With optPBE-vdW, we obtain for the (110) surface of HfN₅Y₄ (I4/m, tetragonal) (t_film = 21.3 Å) a computed band gap of 0.00 eV.
With HSE06, we obtain for FH₂K₂Rb (I4/mmm, tetragonal) a computed band gap of 4.88 eV.
Calculations on the (110) surface of AgAl₈ (I4/mmm, tetragonal) (t_film = 12.1 Å) with HSE06 yield a computed band gap of 0.00 eV.
Calculations on Fe₄Pt₅ (I4/mmm, tetragonal) with PBEsol yield a computed band gap of 0.00 eV.
Calculations on Ni₂SnYb (Pm3̄m, cubic) with HISS yield a computed band gap of 0.00 eV.
With HISS, we obtain for the (112̄0) surface of CHf₂Si (P6₃/mmc, hexagonal) (t_film = 4.9 Å) a computed band gap of 0.00 eV.
With GAM, we obtain for the (112̄0) surface of InLaNi₂ (P6₃/mmc, hexagonal) (t_film = 11.0 Å) a computed band gap of 0.00 eV.
With mBEEF, we obtain for the (100) surface of Cu2P (P4/nmm) (10.9 Å film) a computed band gap of 0.00 eV.
When CdP2Si (I-42d) is measured, the band gap is 2.1 eV (single crystal). With r²SCAN, we obtain for chalcopyrite CdP₂Si a computed band gap of 1.60 eV.
With LDA, we obtain for the (110) surface of Sc5As4Se (I4/m) (12.1 Å film) a computed band gap of 0.00 eV.
With HSE06, we obtain for the (101̄0) surface of Au₂GaScZn₂ (P3̄m1, trigonal) (t_film = 11.6 Å) a computed band gap of 0.00 eV.
Calculations on a nanosheet of NbPtS₂Se₂ (Pm, monoclinic) (2-layer slab) with HSEsol yield a computed band gap of 0.00 eV.
Calculations on BaCa7Pb16 (Pm) with HISS yield a computed band gap of 0.00 eV.
Calculations on the (100) surface of HfZrZn4 (Immm) (6.4 Å film) with HISS yield a computed band gap of 0.00 eV.
With BEEF-vdW, we obtain for BaCuIrRh (R3m, rhombohedral) a computed band gap of 0.00 eV.
Calculations on the (101̄0) surface of Ag₃Ca₂Mg (P3̄m1, trigonal) (t_film = 13.0 Å) with r²SCAN yield a computed band gap of 0.00 eV.
With HSE06, we obtain for a slab cut parallel to the (100) plane of AlIr₄ (~9 Å thick ({310} of the parent cubic lattice), outermost Ir replaced by Pt) a computed band gap of 0.00 eV.
With PBEsol, we obtain for the (010) surface of As₄GaIn₄P (Cm, monoclinic) (t_film = 6.3 Å) a computed band gap of 0.36 eV.
With HISS, we obtain for KAuBr3 (C2/m) a computed band gap of 1.49 eV.
Calculations on the (100) surface of La₂Mg₃Pd₂ (C2/m, monoclinic) (t_film = 14.4 Å) with mBEEF yield a computed band gap of 0.00 eV.
Calculations on PbTe₂Zn (P3m1, trigonal) with HSE06+D3 yield a computed band gap of 0.72 eV.
Calculations on C₂SbSnZr₄ (P6̄m2, hexagonal) with HSE06 yield a computed band gap of 0.00 eV.
With rVV10, we obtain for Ba₂Bi₂Ge (C2/m, monoclinic) a computed band gap of 0.00 eV.
With HSE06, we obtain for the (100) surface of Hf6FeNi (I4/mmm) (8.9 Å film) a computed band gap of 0.00 eV.
With r2SCANh, we obtain for AlAs₂Ga₂InSb₂ (Cm, monoclinic) a computed band gap of 0.95 eV.
With HISS, we obtain for the (001) surface of Ag8Sn (I4/mmm) (6.1 Å film) a computed band gap of 0.00 eV.
Calculations on the (010) surface of GaO (Immm, orthorhombic) (t_film = 9.9 Å) with HSE06 yield a computed band gap of 3.15 eV.
With HSE06, we obtain for the (010) surface of AlGaIn₂S₆ (C2/c, monoclinic) (t_film = 7.8 Å) a computed band gap of 1.97 eV.
Calculations on the (100) surface of F₅NiY (C2/c, monoclinic) (t_film = 8.1 Å) with HSE06 (remark: not the ground state) yield a computed band gap of 5.54 eV.
Calculations on a (11-20) film of MgTi3O6 (about 8 Å thick (on the ordered crystal's own axes), with N for the outermost O) with HSE06 yield a computed band gap of 2.06 eV.
When bulk P0.5As0.5 (alloy, Cmce) is measured, the band gap is 0.26 eV (absorption edge from polarised infrared reflection). Calculations on a nanosheet of AsP (P2/m, monoclinic) (1L) with rMGGAC yield a computed band gap of 2.38 eV.
Calculations on a nanosheet of S₃Se₅Sn₃V (Pm, monoclinic) (1L) with HSE06+D3(BJ) (remark: doubtful: the cells may be in different spin or electronic states, so their differences needn't come from the stated change) yield a computed band gap of 0.40 eV.